Simulation summary

PBE+D3(BJ) predicts that SnTiF8 (Cmmm, No. 65) has a computed band-gap energy of 3.62 eV.
r²SCAN predicts that orthorhombic Ta3N5 has a computed band-gap energy of 1.54 eV.
GGA-PBE gives the In2Cu (0 1 0) surface (C2/m, No. 12) (8.9 Å thick film) a computed band-gap energy of 0.00 eV.
r²SCAN predicts that TaHfN2 (P-6, No. 174) has a computed band-gap energy of 0.00 eV.
HSE06@PBE predicts that NbTaY2O8 (P1, No. 1) has a computed band-gap energy of 4.71 eV.
HSE06@PBE predicts that the ordered Cs0.5Rb0.5O (1 0 0) surface (Imm2, No. 44) (4.2 Å thick film) has a computed band-gap energy of 2.37 eV.
GGA-PBEsol predicts that the NbGaO4 (1 0 0) surface (C2/m, No. 12) (17.9 Å thick film) has a computed band-gap energy of 3.35 eV.
HSE predicts that ordered HgS0.5Te0.5 (P3m1, No. 156) has a computed band-gap energy of 0.00 eV.
r²SCAN predicts that SnMgSTe (R3m, No. 160) has a computed band-gap energy of 0.31 eV.
LDA (VWN) gives a sheet of 1T-HfSe2 (P-3m1) (5 layers) a computed band-gap energy of 0.23 eV. Experimentally, bulk HfSe2 (CdI2-type layered hexagonal, P-3m1) has a band gap of 1.22 eV (single crystal, 300 K, optical absorption).
GGA-PBEsol gives the LiHgTe (1 0 0) surface (Pnma, No. 62) (7.8 Å thick film) (remark: doubtful: the cells may differ in a second way, such as a distortion that only some of them made, so their differences needn't come from the stated change) a computed band-gap energy of 0.83 eV.
HSE06@PBE gives TaLaO4 (P2/c, No. 13) a computed band-gap energy of 5.85 eV.